{"formula": "orthorhombic Al₂In", "sg": "Cmcm, no. 63", "xc": "PET-MAD-S 1.6 (machine-learned potential)", "remark": "without LO-TO splitting", "highest Γ-point phonon frequency [cm-1]": 280}
{"formula": "HfS₂", "case": "isolated sheet, +3% in-plane biaxial strain", "xc": "DFT-PBE", "remark": "without LO-TO splitting", "highest Γ-point phonon frequency [cm-1]": 299}
{"formula": "InGaS2", "sg": "P4/mmm", "xc": "SevenNet-l3i5 (machine-learned potential)", "remark": "without LO-TO splitting", "highest Γ-point phonon frequency [cm-1]": 240}
{"formula": "GaS", "case": "isolated sheet, uniaxial strain εyy = +0.5%, y in-plane and ⊥ shortest lattice vector", "xc": "PET-MAD-S 1.6 (machine-learned potential)", "remark": "without LO-TO splitting", "highest Γ-point phonon frequency [cm-1]": 367}
{"formula": "rhombohedral Ti₃WHfC₅", "sg": "R3m, no. 160", "xc": "PET-OMat-S (machine-learned potential)", "remark": "without LO-TO splitting", "highest Γ-point phonon frequency [cm-1]": 701}
{"formula": "B2PN", "case": "sheet, +3% biaxial strain in its plane", "xc": "GFN1-xTB (tight binding)", "remark": "without LO-TO splitting", "highest Γ-point phonon frequency [cm-1]": 1030}
{"formula": "cubic Mg₇CaSi₄", "sg": "P4̄3m, no. 215", "xc": "PET-OMAD-S+D3(BJ) (machine-learned potential)", "remark": "without LO-TO splitting", "highest Γ-point phonon frequency [cm-1]": 340}
{"formula": "rhombohedral Sr₂NCl", "sg": "R3̄m, no. 166", "case": "-2% biaxial strain parallel to (0001)", "xc": "CHGNet 0.3.0+D3(BJ) (machine-learned potential)", "remark": "without LO-TO splitting", "highest Γ-point phonon frequency [cm-1]": 325}
{"formula": "orthorhombic SnF₂Br₂", "sg": "Cmmm, no. 65", "case": "-1.2% biaxial strain parallel to (010)", "xc": "r2SCAN+D3(BJ)", "remark": "without LO-TO splitting", "highest Γ-point phonon frequency [cm-1]": 482}
{"formula": "tiemannite (HgSe)", "xc": "PET-MAD-S 1.6 (machine-learned potential)", "remark": "without LO-TO splitting", "highest Γ-point phonon frequency [cm-1]": 111, "lab value": "highest zone-centre phonon = 133 cm⁻¹ (90 K, Raman scattering)"}
{"formula": "trigonal Cu₂PdCo₃", "sg": "P3m1, no. 156", "xc": "MACE-MPA-0 (machine-learned potential)", "remark": "without LO-TO splitting", "highest Γ-point phonon frequency [cm-1]": 250}
{"formula": "trigonal ordered Ga₀.₅Al₀.₅P", "sg": "P3m1, no. 156", "case": "at p = 4 GPa", "xc": "PET-OMAD-S (machine-learned potential)", "remark": "without LO-TO splitting", "highest Γ-point phonon frequency [cm-1]": 462}
{"formula": "L12 MnPt3", "sg": "Pm-3m", "xc": "BLYP", "remark": "without LO-TO splitting", "highest Γ-point phonon frequency [cm-1]": 169}
{"formula": "LaTi2TaO8", "sg": "I-4m2", "xc": "MACE-MPA-0 (machine-learned potential)", "remark": "without LO-TO splitting", "highest Γ-point phonon frequency [cm-1]": 860}
{"formula": "zinc blende CdTe", "sg": "F4̄3m, no. 216", "case": "uniaxial strain ε = -1% along [001]", "xc": "PET-OMAD-S (machine-learned potential)", "remark": "without LO-TO splitting", "highest Γ-point phonon frequency [cm-1]": 144, "lab value": "unstrained CdTe (F-43m): highest zone-centre phonon = 141 cm⁻¹ (Raman scattering)"}
{"formula": "cubic CsO₄Cl", "xc": "PBEsol+D3(BJ)", "remark": "without LO-TO splitting", "highest Γ-point phonon frequency [cm-1]": 1037}
{"formula": "monoclinic ordered W₀.₂₅Mo₀.₇₅O₃", "sg": "Pm, no. 6", "case": "+1.2% biaxial strain parallel to (001)", "xc": "rVV10", "remark": "without LO-TO splitting", "highest Γ-point phonon frequency [cm-1]": 1005}
{"formula": "monoclinic ordered Ta₀.₂₅Nb₀.₇₅N", "sg": "C2/m, no. 12", "xc": "MACE-MPA-0 (machine-learned potential)", "remark": "without LO-TO splitting", "highest Γ-point phonon frequency [cm-1]": 568}
{"formula": "tetragonal TiBaO₃", "xc": "DFT-PBEsol", "remark": "without LO-TO splitting", "highest Γ-point phonon frequency [cm-1]": 523, "lab value": "highest zone-centre phonon = 515 cm⁻¹ (single crystal, Raman)"}
{"formula": "PbSe", "case": "sheet", "xc": "DFT-PBE", "remark": "without LO-TO splitting", "highest Γ-point phonon frequency [cm-1]": 166}
{"formula": "trigonal AlGa₂N₂Sb", "sg": "P3m1, no. 156", "xc": "MACE-MPA-0 (machine-learned potential)", "remark": "without LO-TO splitting", "highest Γ-point phonon frequency [cm-1]": 579}
{"formula": "rock salt ZnO", "sg": "Fm3̄m, no. 225", "case": "uniaxial strain ε = -1% along [110]", "xc": "rigid-ion Morse (force field)", "remark": "without LO-TO splitting", "highest Γ-point phonon frequency [cm-1]": 349, "lab value": "ZnO (P63mc): highest zone-centre phonon = 552 cm⁻¹ (the silent B1 mode, at 10 K, by inelastic neutron scattering, on a single crystal)"}
{"formula": "Ga5AlN6", "sg": "Cm", "xc": "GFN1-xTB (tight binding)", "remark": "without LO-TO splitting", "highest Γ-point phonon frequency [cm-1]": 517}
{"formula": "rhombohedral InBPSb", "sg": "R3m, no. 160", "case": "at p = 3 GPa", "xc": "MACE-MPA-0 (machine-learned potential)", "remark": "without LO-TO splitting", "highest Γ-point phonon frequency [cm-1]": 556}